Calculated properties

cubic ScAgCuGa [F$\bar{4}$3m, No. 216] | WC | density of states within about 0.4 eV of the Fermi energy 0.370 states/eV per atom
cubic CoNi$_3$S$_4$ [P$\bar{4}$3m, No. 215] | PBEsol | cell volume per atom 15.8 A^3/atom
orthorhombic MnFeIr$_4$Co$_2$ [Pmmm, No. 47], (2+2) SL | r2SCAN+rVV10 (remark: not the ground state; doubtful) | net spin moment 1.02 Bohr magnetons per atom
monoclinic SrC$_2$ [C2/m, No. 12] | PET-OMat-S+D3(BJ) (machine-learned potential) | E$_{form}$ -0.03 eV per atom; vs experiment: SrC2 (I4/mmm): formation enthalpy = -0.26 eV/atom (298 K)
Be4CoAl [F-43m] | PBEsol | m$_e$* 4.54 m_0
rhombohedral Zr$_3$Ta$_3$AlIr [R3, No. 146], (1+1) SL | MACE-MPA-0 (machine-learned potential) | VRH shear modulus G 51.52 GPa | Young's modulus (Voigt–Reuss–Hill average) 138.7 GPa | largest normal-mode wavenumber at the simulation cell's Brillouin-zone center 185.3 cm⁻¹ | Hill-averaged Poisson ratio 0.346 | longitudinal wave speed c$_L$ in a polycrystal 4.363 km/s | transverse elastic wave velocity in the polycrystal 2.115 km/s
orthorhombic WRu$_3$Al$_2$ [Cmmm, No. 65] | r2SCAN | D$_{calc}$ 10.78 g/cc | mean nearest-neighbour distance 2.610 Å | lattice parameter along the a axis 4.297 Å | unit cell dimension b 12.75 Å | c-axis lattice parameter 3.043 Å | average distance between W and its 8 nearest neighbours 2.617 Å
monoclinic ordered Ba$_{0.5}$Ca$_{0.5}$Pt$_2$BiSb [P2$_1$/m, No. 11], (2+2) SL | LDA (remark: doubtful: it includes the strain energy of another functional's geometry) | E$_{form}$ -0.62 eV per atom
L12 Pd$_3$Sn | vdW-DF3-opt2 (remark: doubtful: it includes the strain energy of another functional's geometry) | E$_{form}$ -0.51 eV per atom
tetragonal MnCo$_2$Sn [P4/mmm, No. 123] | vdW-DF2 | cell volume per atom 14.5 A^3/atom; vs experiment: MnCo2Sn (Fm-3m): volume = 13.57 Å³/atom (diffraction)
CsRbBr2Cl4 [P-3m1], 3 + 3 superlattice | PBEsol | cell volume per atom 30.8 A^3/atom
orthorhombic TiTa [Pmmn, No. 59] | LDA (remark: doubtful: it includes the strain energy of another functional's geometry) | E$_{form}$ 0.08 eV per atom
tetragonal ordered Sr$_{1.5}$Ca$_{0.5}$AgSb [P$\bar{4}$m2, No. 115] | r2SCAN | cell volume per atom 30.2 A^3/atom
FeRuSi4 [P4/mmm], 1 + 1 superlattice | PET-OMat-S (machine-learned potential) | E$_{form}$ -0.35 eV per atom
monoclinic ordered In$_{0.5}$Ga$_{0.5}$P$_{0.5}$As$_{0.25}$Sb$_{0.25}$ [C2, No. 5], (3+3) SL | r2SCAN | reciprocal of the direction-averaged inverse hole effective mass 0.127 m_0
Mn5Fe [Cmmm] | PBEsol (remark: doubtful) | net spin moment 0.04 Bohr magnetons per atom